{"compound": "NiCu3", "space_group": "P-6m2", "method": "DFT (PBEsol)", "volume [Å³ per atom]": 11.0}
{"compound": "YSc2InN4", "space_group": "R3m", "system": "-1.2% biaxial strain in the (0001) plane", "method": "DFT (PBEsol)", "volume [Å³ per atom]": 12.1}
{"compound": "Co4Al3Si", "space_group": "R3", "method": "DFT (PBE)", "volume [Å³ per atom]": 11.9}
{"compound": "3R-CuRhO2", "system": "+3.6% biaxial strain in the (0001) plane", "method": "DFT (PBE)", "volume [Å³ per atom]": 12.6, "lab value": "unstrained CuRhO2 (R-3m): volume = 11.71 Å³/atom (diffraction)"}
{"compound": "rutile magnesium fluoride", "system": "+1% biaxial strain in the (001) plane", "method": "PBE+D3(BJ)", "volume [Å³ per atom]": 11.3, "lab value": "unstrained MgF2 (P42/mnm): volume = 10.87 Å³/atom (diffraction)"}
{"compound": "GeTi3O8", "space_group": "R3m", "method": "rigid-ion Morse (force field)", "volume [Å³ per atom]": 22.6}
{"compound": "TiMoN2", "space_group": "P-3m1", "system": "P-3m1 order with 25% unlike pairs", "method": "MACE-MPA-0 (machine-learned potential)", "volume [Å³ per atom]": 9.9}
{"compound": "Cu4OS", "space_group": "P-43m", "system": "+1% uniaxial strain along [111]", "method": "PBE+D3(BJ)", "volume [Å³ per atom]": 16.1}
{"compound": "PbSn4S5", "space_group": "I4/mmm", "method": "SevenNet-l3i5 (machine-learned potential)", "volume [Å³ per atom]": 25.4}
{"compound": "ScInN2", "space_group": "P4/mmm", "system": "+2.4% uniaxial strain along [110]", "method": "r2SCAN meta-GGA", "volume [Å³ per atom]": 12.2}
{"compound": "TlFeGaF6", "space_group": "P42nm", "method": "PBE+U", "volume [Å³ per atom]": 15.3}
{"compound": "B1 yttrium nitride", "method": "LAK", "volume [Å³ per atom]": 15.0, "lab value": "volume = 14.65 Å³/atom (diffraction)"}
{"compound": "GeSiC2", "space_group": "R3m", "method": "PET-OMAD-S+D3(BJ) (machine-learned potential)", "volume [Å³ per atom]": 14.8}
{"compound": "Mo2S3Se", "space_group": "P3m1", "method": "PBE+D3(BJ)", "volume [Å³ per atom]": 17.8}
{"compound": "AuSbAsCl", "space_group": "P3m1", "system": "at 4 GPa", "method": "DFT-LDA", "volume [Å³ per atom]": 20.6}
{"compound": "Ba2ZrTiO6", "space_group": "Pmm2", "system": "-0.75% uniaxial strain along [001]", "method": "r2SCAN meta-GGA", "volume [Å³ per atom]": 13.9}